compound & symmetry & system & expt. & theory & remark & result \\
\hline
bromoform (CHBr3) & P63 & at 4 GPa & - & HSE06+D3 & - & theoretical energy gap 4.74 eV \\
Ca4TeSF4 & Cmmm, no. 65 & +1.2% uniaxial strain along [010] & - & GLLB-SC & - & theoretical lowest direct bandgap 4.808 eV \\
SrAu3Pb & P4/nmm & - & - & PBEsol+D3(BJ) & - & density of states within about 0.2 eV of the Fermi energy 0.419 states/eV per atom \\
CuNbO3 & R-3 & - & - & evGW0@r2SCAN & - & photon energy at which the absorption coefficient reaches 10 μm⁻¹ 1.988 eV; reflectivity at 589 nm 38.80 %; n(589 nm) 4.060; extinction coefficient at 589 nm 0.967; n(193 nm) 2.383; extinction coefficient at 193 nm 1.238 \\
Mg4CuO5 & Immm, no. 71 & - & - & DFT (r2SCAN) & - & net magnetization 0.10 μ_B/atom \\
RbKHfCl6 & I-4, no. 82 & - & - & LAK & - & formation energy from the elements -2.36 eV/atom \\
Ni5Cu7 & Cmmm, no. 65 & - & - & EAM (force field) & without LO-TO splitting & maximum zone-center phonon frequency (no LO-TO splitting) 298 cm^-1 \\
RbCrTe2O8 & P-3, no. 147 & - & - & LC-ωPBE & - & largest local spin magnetic moment μ_spin 2.829 μ_B \\
orthorhombic GeS & Pnma & - & band gap = 1.59 eV (single crystal, room-temperature absorption) & optB88-vdW & - & theoretical energy gap 1.05 eV \\
Ta4Ga3Al & Pmm2, no. 25 & +1% uniaxial strain along [001] & - & DFT (PBEsol) & - & density of states within about 0.2 eV of the Fermi energy 0.240 states/eV per atom; E(ε) − E(0) 1.131 meV atom⁻¹; axial stress under uniaxial loading (tensile positive) 2.167 GPa \\
Sr2CuO2Cl2 & I4/mmm & +2% uniaxial strain along [110] & - & DFT (PBEsol) & - & density of states within about 0.2 eV of the Fermi energy 0.129 states/eV per atom; E(ε) − E(0) 2.984 meV atom⁻¹; axial stress under uniaxial loading (tensile positive) 2.852 GPa \\
C32H16O6 & P21/c, no. 14 & at 2 GPa & - & M06-SX & - & theoretical lowest direct bandgap 1.712 eV \\